formula; symmetry; system; functional; remark; result; experiment
AgCoO6Y2; R-3, #148; -; BEEF-vdW; -; net magnetic moment 0.20 μB/atom; -
B2 AgSc; -; -; PET-OMAD-S (machine-learned potential); -; "longitudinal speed of sound in a polycrystal 4.421 km/s; transverse speed of sound in a polycrystal 2.213 km/s; elastic Debye temperature 275.4 K"; -
BInSb2; R3m, #160; -; LDA; without LO-TO splitting; highest zone-center phonon frequency 531 cm-1; -
Hf3O12Pb4Ru; P4/mmm, #123; -; SevenNet-0 (machine-learned potential); -; lowest optical phonon at the zone centre (negative if imaginary) -122.5 cm⁻¹; -
C10H14O4Pt; P-1, #2; biaxial ε∥ = +1%, (001) plane; rVV10; doubtful; hole mass (harmonic mean over directions) 2.613 m_e; -
Cs2O3W; P-62c, #190; -; evGW+BSE; -; "binding energy of the lowest direct exciton 2.560 eV; refractive index at 589 nm with excitons 1.723"; -
O3Sr4; R-3m, #166; at p = 4 GPa; mBEEF; -; volume 20.4 Å³/atom; -
CdISb; P2_1/m, #11; -; r2SCAN+D3(BJ); doubtful; hole mass (harmonic mean over directions) 0.224 m_e; -
NaHgPbSb; F-43m; -; PBEsol; -; "shear modulus (Hill average) 10.11 GPa; Young's modulus (Hill average) 27.86 GPa; elastic constant C11 51.87 GPa; elastic constant C12 31.41 GPa; elastic constant C44 10.02 GPa; Poisson's ratio (Hill average) 0.379"; -
CdPbS2; P3m1, #156; -; r²SCAN; -; volume 29.9 Å³/atom; -
F3La; P6_3/m, #176; -; r²SCAN; -; bulk modulus 54 GPa; F3La (tysonite, P-3c1): bulk modulus = 104.9 GPa
Au2Nb; P6/mmm, #191; biaxial ε∥ = -4.5%, (11-20) plane; PET-MAD-S 1.6 (machine-learned potential); -; volume 16.3 Å³/atom; unstrained Au2Nb (P6/mmm): volume = 16.69 Å³/atom (diffraction)